DFT results

manganese tin carbide (Mn3SnC) (space group R-3m, no. 166) was studied in r²SCAN, where its average DOS within approximately ±0.4 eV of the Fermi level equals 0.594 states/eV per atom and its maximum atom-resolved spin moment equals 2.599 μB. Measurements on Mn3SnC (cubic antiperovskite, Pm-3m) find an ordered moment of 2.4 μB (powder, for Mn, neutron diffraction). Within PBEsol, hafnium tantalum aluminum carbide (HfTaAlC) (space group P-6m2, no. 187) is found to have an average DOS within approximately ±0.4 eV of the Fermi level of 0.288 states/eV per atom.